First-principles data

Task: estimate the PBEsol+DMFT at 600 K, paramagnetic result for CaFeO2Cl in C2/m.
Answer: max. local √⟨m_z²⟩ (DMFT) 4.72 μ_B, largest persistent on-site moment along one axis in the paramagnetic DMFT solution 4.7 μ_B and paramagnetic bandgap Eg calculated with DMFT 3.8 eV

Task: estimate the PBEsol+DMFT at 600 K, paramagnetic result for FeNbO4 in C2/m.
Answer: max. local √⟨m_z²⟩ (DMFT) 4.72 μ_B, largest persistent on-site moment along one axis in the paramagnetic DMFT solution 4.7 μ_B and paramagnetic bandgap Eg calculated with DMFT 2.5 eV
Experimentally, FeNbO4 (phase not stated) has an optical gap of 2.05 eV (indirect, photoelectrolysis quantum efficiency).

Q: What does PBEsol+DMFT at 600 K, paramagnetic give for YMn7O12 in Im-3?
A: The max. local √⟨m_z²⟩ (DMFT) is 4.04 μ_B and the largest persistent on-site moment along one axis in the paramagnetic DMFT solution is 4.0 μ_B.

Q: What does PBEsol+DMFT at 600 K, paramagnetic give for ilmenite-type MnGeO3?
A: The max. local √⟨m_z²⟩ (DMFT) is 4.87 μ_B, the largest persistent on-site moment along one axis in the paramagnetic DMFT solution is 4.9 μ_B and the paramagnetic bandgap Eg calculated with DMFT is 3.8 eV.

Q: What does PBEsol+DMFT at 600 K, paramagnetic give for Sr3Fe2O5Cl2 in I4/mmm?
A: The max. local √⟨m_z²⟩ (DMFT) is 4.67 μ_B, the largest persistent on-site moment along one axis in the paramagnetic DMFT solution is 4.6 μ_B and the paramagnetic bandgap Eg calculated with DMFT is 2.7 eV.
In experiments on it, the optical gap is 2.2 eV (from a Tauc plot that assumes a direct gap, at room temperature, by spectroscopic ellipsometry, on a single crystal).

Q: What does PBEsol+DMFT at 600 K, paramagnetic give for La2CoMnO6 in R-3?
A: The max. local √⟨m_z²⟩ (DMFT) is 3.16 μ_B, the largest persistent on-site moment along one axis in the paramagnetic DMFT solution is 3.0 μ_B and the paramagnetic bandgap Eg calculated with DMFT is 2.5 eV.

Q: What does PBEsol+DMFT at 600 K, paramagnetic give for Na2CoS2 in Ibam?
A: The max. local √⟨m_z²⟩ (DMFT) is 2.79 μ_B, the largest persistent on-site moment along one axis in the paramagnetic DMFT solution is 2.7 μ_B and the paramagnetic bandgap Eg calculated with DMFT is 1.9 eV.

Task: estimate the PBEsol+DMFT at 600 K, paramagnetic result for Li2NiW2O8 in P-1.
Answer: max. local √⟨m_z²⟩ (DMFT) 1.90 μ_B, largest persistent on-site moment along one axis in the paramagnetic DMFT solution 1.9 μ_B and paramagnetic bandgap Eg calculated with DMFT 3.5 eV

Q: What does PBEsol+DMFT at 600 K, paramagnetic give for SrCu2(BO3)2 in I-42m?
A: The max. local √⟨m_z²⟩ (DMFT) is 0.93 μ_B and the largest persistent on-site moment along one axis in the paramagnetic DMFT solution is 0.8 μ_B.

Q: What does PBEsol+DMFT at 600 K, paramagnetic give for orthorhombic perovskite LaCrO3?
A: The max. local √⟨m_z²⟩ (DMFT) is 3.03 μ_B, the largest persistent on-site moment along one axis in the paramagnetic DMFT solution is 2.9 μ_B and the paramagnetic bandgap Eg calculated with DMFT is 2.5 eV.
Measurements on it find a band gap of 3.21 eV (powder).

Task: estimate the PBEsol+DMFT at 600 K, paramagnetic result for 2H-BaMnO3 in P63/mmc.
Answer: max. local √⟨m_z²⟩ (DMFT) 3.10 μ_B, largest persistent on-site moment along one axis in the paramagnetic DMFT solution 2.9 μ_B and paramagnetic bandgap Eg calculated with DMFT 1.6 eV

Q: What does PBEsol+DMFT at 600 K, paramagnetic give for orthorhombic CuGeO3?
A: The max. local √⟨m_z²⟩ (DMFT) is 0.94 μ_B and the largest persistent on-site moment along one axis in the paramagnetic DMFT solution is 0.9 μ_B.

Q: What does PBEsol+DMFT at 600 K, paramagnetic give for Tl2CoBr4 in P21/m?
A: The max. local √⟨m_z²⟩ (DMFT) is 2.88 μ_B, the largest persistent on-site moment along one axis in the paramagnetic DMFT solution is 2.9 μ_B and the paramagnetic bandgap Eg calculated with DMFT is 3.0 eV.

Task: estimate the PBEsol+DMFT at 600 K, paramagnetic result for Mn2As2O7 in C2/m.
Answer: max. local √⟨m_z²⟩ (DMFT) 4.88 μ_B, largest persistent on-site moment along one axis in the paramagnetic DMFT solution 4.9 μ_B and paramagnetic bandgap Eg calculated with DMFT 3.3 eV

Q: What does PBEsol+DMFT at 600 K, paramagnetic give for CsCoCl3 in P63/mmc?
A: The max. local √⟨m_z²⟩ (DMFT) is 2.89 μ_B, the largest persistent on-site moment along one axis in the paramagnetic DMFT solution is 2.9 μ_B and the paramagnetic bandgap Eg calculated with DMFT is 3.8 eV.

Task: estimate the PBEsol+DMFT at 600 K, paramagnetic result for double perovskite Sr2FeWO6.
Answer: max. local √⟨m_z²⟩ (DMFT) 3.86 μ_B, largest persistent on-site moment along one axis in the paramagnetic DMFT solution 3.8 μ_B and paramagnetic bandgap Eg calculated with DMFT 1.3 eV

Task: estimate the PBEsol+DMFT at 600 K, paramagnetic result for Na2NiIO6 in C2/c.
Answer: max. local √⟨m_z²⟩ (DMFT) 1.35 μ_B, largest persistent on-site moment along one axis in the paramagnetic DMFT solution 1.0 μ_B and paramagnetic bandgap Eg calculated with DMFT 0.3 eV

Q: What does PBEsol+DMFT at 600 K, paramagnetic give for BiMn7O12 in Im-3?
A: The max. local √⟨m_z²⟩ (DMFT) is 4.02 μ_B, the largest persistent on-site moment along one axis in the paramagnetic DMFT solution is 3.9 μ_B and the PM-state E_gap (DMFT) is 0.0 eV.

Task: estimate the PBEsol+DMFT at 600 K, paramagnetic result for Li2NiAlO4 in P2/m.
Answer: max. local √⟨m_z²⟩ (DMFT) 1.87 μ_B, largest persistent on-site moment along one axis in the paramagnetic DMFT solution 1.8 μ_B and paramagnetic bandgap Eg calculated with DMFT 1.3 eV

Task: estimate the PBEsol+DMFT at 600 K, paramagnetic result for LaMn3Rh4O12 in Im-3.
Answer: max. local √⟨m_z²⟩ (DMFT) 4.04 μ_B, largest persistent on-site moment along one axis in the paramagnetic DMFT solution 4.0 μ_B and paramagnetic bandgap Eg calculated with DMFT 1.8 eV

Task: estimate the PBEsol+DMFT at 600 K, paramagnetic result for MgAlCrO4 spinel in Imma.
Answer: max. local √⟨m_z²⟩ (DMFT) 3.08 μ_B, largest persistent on-site moment along one axis in the paramagnetic DMFT solution 2.9 μ_B and paramagnetic bandgap Eg calculated with DMFT 3.1 eV

Task: estimate the PBEsol+DMFT at 600 K, paramagnetic result for Pr2CoTiO6 in P21/c (remark: 4f moments left out; 4f levels left out).
Answer: max. local √⟨m_z²⟩ (DMFT) 2.88 μ_B, largest persistent on-site moment along one axis in the paramagnetic DMFT solution 2.8 μ_B and paramagnetic bandgap Eg calculated with DMFT 2.9 eV

Task: estimate the PBEsol+DMFT at 600 K, paramagnetic result for spinel MnFe2O4.
Answer: max. local √⟨m_z²⟩ (DMFT) 4.80 μ_B, largest persistent on-site moment along one axis in the paramagnetic DMFT solution 4.8 μ_B and paramagnetic bandgap Eg calculated with DMFT 4.3 eV
Experiment gives MnFe2O4 (Fd-3m) a band gap of 1.5 eV (nanostructure, 6 nm, diffuse reflectance).

Task: estimate the PBEsol+DMFT at 600 K, paramagnetic result for Lu2MnS4 thiospinel.
Answer: max. local √⟨m_z²⟩ (DMFT) 4.80 μ_B, largest persistent on-site moment along one axis in the paramagnetic DMFT solution 4.8 μ_B and paramagnetic bandgap Eg calculated with DMFT 2.2 eV